chalcopyrite AgInS2 (I-42d) was studied in HSE06@PBE, where its theoretical band gap equals 1.3 eV. In the lab, AgInS2 (I-42d) shows a band gap of 1.9 eV (chalcopyrite, direct, at unspecified low temperature, electroreflectance).
Within GGA-PBEsol, the (11-20) surface of GeS (R3m) (3.8 Å film) (remark: doubtful: the cells may differ in a second way, such as a distortion that only some of them made, so their differences needn't come from the stated change) is found to have a theoretical band gap of 1.0 eV. In experiments on bulk GeS (orthorhombic layered alpha-GeS, Pnma), the band gap is 1.56 eV (300 K, optical absorption).
the (010) Ga₂AsP surface (Cm) (5.9 Å slab) was studied in r²SCAN, where its theoretical band gap equals 1.2 eV. As measured, bulk Ga2AsP (alloy, F-43m) has a band gap of 2.0 eV (300 K).
Within SCAN, an isolated sheet of titanium disulfide (P3̄m1) (5-layer stack) is found to have a theoretical band gap of 0.0 eV. In experiments on TiS2 (P-3m1), the band gap is 1.0 eV (film, 1 layer, ARPES).
Within GGA-PBE, Al3GaSb2As2 (Fmm2) is found to have a theoretical band gap of 0.5 eV.
alumina (R3m) was studied in PBE0@PBE, where its theoretical band gap equals 6.8 eV. As measured, Al2O3 (α, R-3c) has a band gap of 8.8 eV (300 K).
beta-Sn3N4 (P63/m) was studied in HSE06@PBE, where its theoretical band gap equals 1.3 eV. Experimentally, Sn3N4 (γ, spinel, Fd-3m) has a band gap of 1.55 eV.
Within GGA-PBE, In₂AlGa₅ (Fmmm) is found to have a theoretical band gap of 0.0 eV.
An isolated sheet of WMoS₄ (Cm) (2-layer stack) was studied in HSE06@PBE, where its theoretical band gap equals 1.8 eV. Measurements on WMoS4 (alloy, P63/mmc) find an optical gap of 1.87 eV (1 layer, reflectance contrast at room temperature).
Within GGA-PBE, NbZrN₂ (P6̄m2) is found to have a theoretical band gap of 0.0 eV.
Al₅PAs₃Sb (R3m) was studied in HSE06, where its theoretical band gap equals 1.1 eV.
An isolated sheet of TiSSe (P6₃mc) (5-layer stack) was studied in LDA, where its theoretical band gap equals 0.0 eV.
An isolated sheet of AlB₃N₄ was studied in HSE06, where its theoretical band gap equals 5.1 eV.
Within r²SCAN, KSrCO₃F (P6̄m2) is found to have a theoretical band gap of 4.7 eV. As measured, it has an optical gap of 6.36 eV (single crystal, UV transmission cut-off wavelength).
IrCoSi₂ (P2₁) was studied in HSEsol (remark: doubtful: the gap is so narrow that the bands may be crossed or inverted), where its theoretical band gap equals 0.1 eV.
A sheet of SnGeS2 (Pmc21) (1 layer) was studied in rev-vdW-DF2, where its theoretical band gap equals 1.5 eV.
Within HSE06@PBE, ilmenite-type magnesium metagermanate (R3̄) is found to have a theoretical band gap of 6.1 eV. When MgGeO3 (Pbca) is measured, the optical gap is 5.68 eV (polycrystal, 295 K, diffuse reflectance).
Ga₃NAs₂ (I4̄m2) was studied in GGA-PBE, where its theoretical band gap equals 0.0 eV.
Within HSE06, SnHf₂SiO₈ (Pmmm) is found to have a theoretical band gap of 3.5 eV.
Within HSE06@PBE, the (110) cubic gallium antimonide surface (4.3 Å slab) is found to have a theoretical band gap of 1.5 eV. Experimentally, bulk GaSb (sphalerite, F-43m) has a band gap of 0.72 eV.
the (100) ScAlN₂ surface (C2/m) (13.1 Å slab) was studied in GGA-PBE, where its theoretical band gap equals 1.1 eV.
A (001) surface slab of lead telluride (~10 Å thick, outermost Pb replaced by Sn) was studied in HSE06 (remark: doubtful: the step to a band edge, which was taken from another method's bands, may not hold here), where its theoretical band gap equals 0.7 eV.
An isolated sheet of PbSnSe₂ was studied in GGA-PBE, where its theoretical band gap equals 1.0 eV.
the (112̄0) 4H-zinc sulfide surface (P6₃mc) (5.8 Å slab) was studied in GGA-PBE, where its theoretical band gap equals 2.6 eV. Experiment gives bulk ZnS (4H, P63mc) a band gap of 3.85 eV.
Within GLLB-SC, CdZnS₂ (R3m) is found to have a theoretical band gap of 2.7 eV.
carbon (R3̄) was studied in HSE06@PBE, where its theoretical band gap equals 4.6 eV. As measured, C (diamond II, Fd-3m) has a band gap of 5.47 eV.
An isolated sheet of β-gallium(II) sulfide (2-layer stack) was studied in r²SCAN+rVV10, where its theoretical band gap equals 2.4 eV. As measured, GaS (2H hexagonal, P63/mmc) has a band gap of 2.7 eV (few layers, 5 layers, spectroscopic imaging ellipsometry).
InGa₃As₄ (P4̄3m) was studied in LDA (remark: doubtful: the gap is so narrow that the bands may be crossed or inverted), where its theoretical band gap equals 0.1 eV. In experiments on In0.25Ga0.75As (alloy, F-43m), the band gap is 1.18 eV (film, strained on GaAs, optical measurement).
Within PBE0, AlIn₂BN₄ (Cm) is found to have a theoretical band gap of 2.3 eV.
In₂GaAl₃N₆ (P31m) was studied in r²SCAN, where its theoretical band gap equals 2.0 eV.
GeSiO₄ (C222₁) was studied in GGA-PBEsol, where its theoretical band gap equals 4.3 eV.
Within LDA, the (010) platinum digermanide surface (Pnnm) (6.2 Å slab) is found to have a theoretical band gap of 0.0 eV. When bulk PtGe2 (Pnnm) is measured, the band gap is 0 eV (metallic, no gap).